Calculated properties

anti-Ruddlesden–Popper Ca4As2O [I4/mmm] by r2SCAN => formation energy -1.96 eV/atom
RbHgSbSe3 [P21/c] by HSE06 => computed least direct gap 2.22 eV, computed band gap with spin-orbit coupling 1.79 eV; vs experimental value: band gap 1.7 eV (powder, diffuse reflectance)
BaCuSe2 (barium copper selenide) [P21/c, no. 14] by HSE06 => computed least direct gap 2.28 eV
AgHg2BSe4 [I-4, no. 82] by QSGW => computed band gap 0.96 eV
Na2TiO3 (sodium titanium oxide) [C2/c, no. 15] by r2SCAN => computed band gap 3.77 eV
Hf4ON (11-1) [P21/c, no. 14] by r2SCAN => work function 3.52 eV
Zn2HfO4 (zinc hafnium oxide) [C2/m, no. 12], neutral vacancy on the Zn sublattice (VZn) by r2SCAN => change of the net moment by a vacancy 0.00 μB
GaGeO3 [P21/c, no. 14] by HSE06 => computed least direct gap 3.90 eV, computed band gap with spin-orbit coupling 3.81 eV, density 5.32 g/cm³, energy above competing phases 125 meV/atom
Na8Tl7PbNi8F48 [P3] by r2SCAN => shear modulus 20 GPa, Young's modulus 53 GPa
Ir2ZnAl intermetallic [P4/mmm, no. 123] by r2SCAN => formation energy -0.68 eV/atom
Ag2CdSiTeSe3 [Cm, no. 8] by r2SCAN+rVV10 => density 5.63 g/cm³, energy above competing phases 62 meV/atom, cohesive energy 3.22 eV/atom
Cu2B2Se3S [C2, no. 5] by QSGW with the vertex => band gap by QSGW with the vertex 2.64 eV, least direct gap by QSGW with the vertex 2.64 eV
SrAgGe2 (strontium silver germanide) [Pnma, no. 62], neutral vacancy on the Ag sublattice (VAg), Ag-rich by r2SCAN => formation energy 0.52 eV
half-Heusler ScNiBi [F-43m, no. 216], neutral vacancy on the Ni sublattice (VNi), Ni-rich by r2SCAN => formation energy 0.74 eV
orthorhombic NiGe, rich: Ge by r2SCAN => surface energy of the lowest termination of the easiest face at the Ge-rich limit 1.14 J/m², work function of the lowest termination of the easiest face at the Ge-rich limit 4.43 eV
TbRhSb [Pnma] by r2SCAN => formation energy -1.13 eV/atom
10H-SiC [P3m1, no. 156] by HSE06, of the electrons alone, at long wavelengths => refractive index 2.539, birefringence 0.041; vs experimental value: SiC (6-layer polytype, P63mc): size of the birefringence 0.043 (at 589 nm, Thibault's sodium-light value); SiC (wurtzite, P63mc): refractive index 2.648 (at 589.5 nm)
Nb3Mo7 intermetallic [C2/m, no. 12], (100) face by r2SCAN+rVV10 => surface energy 3.37 J/m2
ordered CoSn0.0625Si0.9375 (110) [Fm-3m, no. 225] by r2SCAN => surface energy 0.89 J/m2
BaCuSb (barium copper antimonide) [P63/mmc, no. 194], (10-11) face by r2SCAN => surface energy 0.66 J/m2
GaV3O8 (gallium vanadium oxide) [Cm, no. 8] by r2SCAN+U => energy of a vacancy of O in a face 2.36 eV
CsNaS3 (cesium sodium sulfide) [Cmc21, no. 36] by HSE06 => net magnetic moment 0.00 μB/atom
MgRhSn4 intermetallic [I4/mcm, no. 140], (103) face by RPBE => surface energy 0.36 J/m2
Ru2B3 [P63/mmc] by r2SCAN => computed band gap 0.00 eV